Computed values

| formula | space group | case | experiment | functional | remark | result |
|---|---|---|---|---|---|---|
| Zn2SiGeSe6 | R3 | -0.75% uniaxial strain along [0001] | - | HSE06+D3(BJ) | - | softest optical mode frequency at q = 0 (negative if unstable) 40.98 cm-1 |
| CdSbBr | P2_1/m | constrained to the CdSbI lattice | - | rVV10 | doubtful: differences from other cells or methods may come from unequal k-meshes, smearings or other settings | softest optical mode frequency at q = 0 (negative if unstable) 12.59 cm-1 |
| AgIn5S8 | P-42m | - | AgIn5S8 (alloy, Fd-3m): thermal conductivity = 2.6 W/(m K) (300 K, absolute steady-state method) | PET-MAD-S 1.6 (machine-learned potential) | - | softest optical mode frequency at q = 0 (negative if unstable) 35.45 cm-1; Tr(κL)/3 at 300 K 1.468 W/(m K); phonon thermal conductivity κph in the plane normal to c at 300 K 1.947 W/(m K); κL along the c axis at 300 K 0.509 W/(m K); mean phonon thermal conductivity κph at 300 K, excluding phonon-isotope scattering 1.473 W/(m K) |
| Ba2SnPbO6 | C2/m | - | - | DFT (PBEsol) | - | softest optical mode frequency at q = 0 (negative if unstable) 55.61 cm-1 |
| Sn4PbSi3 | R3m | - | - | DFT-LDA | - | softest optical mode frequency at q = 0 (negative if unstable) 32.86 cm-1 |
| Sr3VAsO8 | R3m | - | - | r2SCAN meta-GGA | - | softest optical mode frequency at q = 0 (negative if unstable) -56.34 cm-1; ⟨ε∞⟩ 3.373; directionally averaged long-wavelength refractive index 1.837; signed birefringence (nε − nω) 0.014 |
| CaZn2O3 | P6_3mc | - | - | DFT (PBEsol) | - | softest optical mode frequency at q = 0 (negative if unstable) 23.98 cm-1 |
| WMo2Al | Ama2 | - | - | PET-MAD-S 1.6 (machine-learned potential) | - | softest optical mode frequency at q = 0 (negative if unstable) 122.5 cm-1 |
| Sn2Si7C | R3m | (0001) biaxial strain, ε = -1.5% | - | MACE-MPA-0 (machine-learned potential) | - | softest optical mode frequency at q = 0 (negative if unstable) 45.05 cm-1 |
| BaCuGaSi2 | I-4m2 | - | - | r2SCAN meta-GGA | - | softest optical mode frequency at q = 0 (negative if unstable) 46.98 cm-1 |
| CsCl-type potassium hydride | Pm-3m | (001) biaxial strain, ε = +2.4% | - | PBE0 | - | softest optical mode frequency at q = 0 (negative if unstable) 339.1 cm-1 |
| AgInSn | I4mm | - | - | HSE06 hybrid DFT | - | softest optical mode frequency at q = 0 (negative if unstable) 39.32 cm-1 |
| Sc2N | P6_3mc | - | - | PET-OMAD-S (machine-learned potential) | - | softest optical mode frequency at q = 0 (negative if unstable) -43.51 cm-1 |
| LiSrP | P-6m2 | under biaxial strain of +2.4% in the (11-20) plane, other dimensions fixed | - | HSE06 hybrid DFT | - | softest optical mode frequency at q = 0 (negative if unstable) 109.6 cm-1 |
| Ca2In2S5 | P-3m1 | (0001) biaxial strain, ε = +0.8% | - | vdW-DF2 | - | softest optical mode frequency at q = 0 (negative if unstable) 32.71 cm-1 |
| NiAlGa | Amm2 | - | - | PET-OMat-S (machine-learned potential) | - | softest optical mode frequency at q = 0 (negative if unstable) 84.66 cm-1 |
| Nb6Cu3Ag | Amm2 | (010) biaxial strain, ε = -0.75% | - | r2SCAN meta-GGA | - | softest optical mode frequency at q = 0 (negative if unstable) 55.58 cm-1 |
| LaTeF | P-6m2 | - | - | PET-MAD-S 1.6 (machine-learned potential) | - | softest optical mode frequency at q = 0 (negative if unstable) 112.0 cm-1; Tr(κL)/3 at 300 K 6.195 W/(m K); phonon thermal conductivity κph in the plane normal to c at 300 K 5.993 W/(m K); κL along the c axis at 300 K 6.599 W/(m K); mean phonon thermal conductivity κph at 300 K, excluding phonon-isotope scattering 6.368 W/(m K) |
| Cs2Hg3Sn2S8 | P-1 | - | - | r2SCAN meta-GGA | - | softest optical mode frequency at q = 0 (negative if unstable) 26.05 cm-1 |
| Ga4AlBN6 | R3 | pressure: 6 GPa | - | HSE06 hybrid DFT | - | softest optical mode frequency at q = 0 (negative if unstable) 167.7 cm-1 |
| NaAgHgGeSSe3 | P1 | - | - | PET-OMat-S (machine-learned potential) | - | softest optical mode frequency at q = 0 (negative if unstable) 24.03 cm-1 |
| Rh5Cd | P4/mmm | - | - | r2SCAN meta-GGA | - | softest optical mode frequency at q = 0 (negative if unstable) 81.61 cm-1 |
| Ta2W2Al | I4/mmm | - | - | HSE06 hybrid DFT | - | softest optical mode frequency at q = 0 (negative if unstable) 99.50 cm-1 |
| MoMn4 | I4/m | - | - | DFT (PBEsol) | - | softest optical mode frequency at q = 0 (negative if unstable) 175.0 cm-1 |